Calculated properties

HfTi3CN3 in Amm2 by PET-OMat-S (machine-learned potential) (remark: without LO-TO splitting) => highest Γ-point phonon frequency 677 cm^-1
intermetallic LiNiAl2 in Fm-3m by PBE (remark: without LO-TO splitting) => highest Γ-point phonon frequency 473 cm^-1
GaAlAsSb in P3m1, at 0.5 GPa by CHGNet 0.3.0 (machine-learned potential) (remark: without LO-TO splitting) => highest Γ-point phonon frequency 243 cm^-1
MnP-type PtSi by PBEsol (remark: without LO-TO splitting) => highest Γ-point phonon frequency 405 cm^-1
indium gallium scandium nitride (InGa5Sc2N8) in P-42m by GFN1-xTB (tight binding) (remark: without LO-TO splitting) => highest Γ-point phonon frequency 578 cm^-1
intermetallic LaNiAg in P-62m by PET-OMat-S (machine-learned potential) (remark: without LO-TO splitting) => highest Γ-point phonon frequency 189 cm^-1
B3P2As in I-4m2, +1% [100] uniaxial strain by MACE-MPA-0+D3(BJ) (machine-learned potential) (remark: without LO-TO splitting) => highest Γ-point phonon frequency 594 cm^-1
CrB-type CaSi, at 6 GPa by PET-OMat-S (machine-learned potential) (remark: without LO-TO splitting) => highest Γ-point phonon frequency 424 cm^-1; vs expt.: CaSi (Cmcm): highest zone-centre phonon 355.9 cm⁻¹ (film, micro-Raman at room temperature)
ruthenium niobium oxide (RuNbO4) in Cmmm by MACE-MPA-0 (machine-learned potential) (remark: without LO-TO splitting) => highest Γ-point phonon frequency 608 cm^-1
zirconium ruthenium nitride (ZrRuN2) in R-3m, shear strain of +2.4% between the [0001] and [1-100] directions by BLYP (remark: without LO-TO splitting) => highest Γ-point phonon frequency 565 cm^-1
Mg4GeSiO8 in P3m1 by rigid-ion Morse (force field) (remark: without LO-TO splitting) => highest Γ-point phonon frequency 887 cm^-1
ordered Cd0.5Zn0.5Te in R3m, (0001)-plane biaxial strain: -3.6% by bond-order (force field) (remark: without LO-TO splitting) => highest Γ-point phonon frequency 240 cm^-1
In2GaAsSb2 in P3m1 by PBE (remark: without LO-TO splitting) => highest Γ-point phonon frequency 201 cm^-1
intermetallic CuNi3 in Pm-3m by PBEsol (remark: without LO-TO splitting) => highest Γ-point phonon frequency 294 cm^-1
CsCl-type RuAl, +2.4% axial strain along [110] at fixed cross-section by PET-MAD-S 1.6 (machine-learned potential) (remark: without LO-TO splitting) => highest Γ-point phonon frequency 322 cm^-1
zinc-blende GaAs in F-43m, -3% biaxial strain in the (001) plane, other dimensions held by PBE (remark: without LO-TO splitting) => highest Γ-point phonon frequency 278 cm^-1; vs expt.: unstrained GaAs (F-43m): highest zone-centre phonon 269.1 cm⁻¹ (polycrystal, 295 K, micro-Raman)